Computed values

AlMnO₄Sc (#62) by r2SCAN+U => magnetic moment per atom 0.00 μ_B/atom
H₂MoN₄Ti (#6) by r2SCAN+rVV10 => mass per unit volume 4.23 g/cm3, energy relative to the most stable decomposition products 261 meV/atom, cohesive energy Ec 4.95 eV atom⁻¹
K₂O₉Os₂ (#2) by r2SCAN+U => mass per unit volume 4.92 g/cm3, energy relative to the most stable decomposition products -2 meV/atom
germanium arsenide (#12) by HSE06 hybrid DFT => calculated band gap 1.46 eV; vs measured: band gap = 0.8 eV (monoclinic layered, single crystal, 77 K, scanning tunnelling spectroscopy)
BiLi₇Ru (#156) by DFT (PBEsol) => mass per unit volume 4.16 g/cm3, energy relative to the most stable decomposition products 245 meV/atom, total density of states (TDOS) at EF 0.34 per eV per atom
AcBrS (#166), (0001) slab by r2SCAN+rVV10 => valence band maximum below the vacuum level 6.44 eV
pyrite-type nickel diphosphide by r2SCAN meta-GGA => atomic volume 13.4 Å³/atom; vs measured: NiP2 (C2/c): volume = 14.50 Å³/atom (diffraction)
Mn₂NbO₆Sc (#146) by r2SCAN+U => mass per unit volume 4.91 g/cm3, energy relative to the most stable decomposition products 19 meV/atom